Calculated properties

formula & space group & case & theory & remark & result & observed \\
\hline
B19 PtV & - & +1.2% axial strain in the [100] direction & DFT (LDA) & - & average volume per atom 14 Å3/atom & unstrained PtV (P4/mmm): volume 14.08 Å³/atom (diffraction) \\
orthorhombic Co-Au-Ni compound Co2Au6Ni & Fmmm & - & DFT-r2SCAN & - & net magnetic moment μ 0.5 μB/atom & - \\
tetragonal Mg-Co-Ga compound Mg3Co4Ga & P4/mmm & - & DFT-PBEsol & - & calculated band-gap energy 0.0 eV & - \\
tetragonal iron cobalt aluminum silicide (Fe2Co2Al3Si) & P4/mmm & P4/mmm site ordering, fraction of unlike pairs = 25% & PBEsol+DMFT & - & largest paramagnetic-state d-shell local moment at long times 0.446 μ_B; maximum short-time (τ = 0) d-shell moment 1.664 μ_B; m*/m_band 1.508 & - \\
PdPt5 & C2/m & - & EAM (force field) & - & average volume per atom 15 Å3/atom & - \\
SrPd2ZnAl & I-4m2 & - & DFT-r2SCAN & - & B0 78 GPa & - \\
cubic potassium iron oxide (KFeO3) & Pm-3m & - & rev-vdW-DF2 & - & heat of formation -1.3 eV atom⁻¹ & - \\
cubic AsBa4Te3 & Pm-3m & - & DFT-r2SCAN & - & electronic DOS in a window of about ±0.2 eV centered on the Fermi energy 0.666 states/eV per atom; G_Hill 16.12 GPa; Young's modulus E in the Hill approximation 41.28 GPa; elastic modulus C11 71.93 GPa; elastic modulus C12 11.03 GPa; elastic modulus C44 10.22 GPa & - \\
tetragonal Cu2Se4Si & I-42m & +2.4% equibiaxial strain in (110), other strain components zero & DFT (LDA) & - & calculated band-gap energy 0.0 eV & - \\
tetragonal CrO6Se & P4/mmm & - & CHGNet 0.3.0 (machine-learned potential) & - & lowest ω_opt(Γ) (< 0 if imaginary) -322.4 cm^-1 & - \\
monoclinic C10H8I2N2Pt & C2/c & - & r²SCAN+rVV10 & doubtful & me* 2.80 m₀ & - \\
trigonal Ir-Rh-Ni compound Ir7RhNi2 & P3m1 & +3% axial strain in the [0001] direction & DFT-r2SCAN & - & lattice parameter a 2.688 Å; c lattice constant 21.96 Å; ρ 18.92 g/cm^3; mean nearest-neighbor separation 2.643 Å; shortest Ni nearest-neighbour distance 2.592 Å; maximum first-shell Ni–neighbour separation r_max 2.688 Å & - \\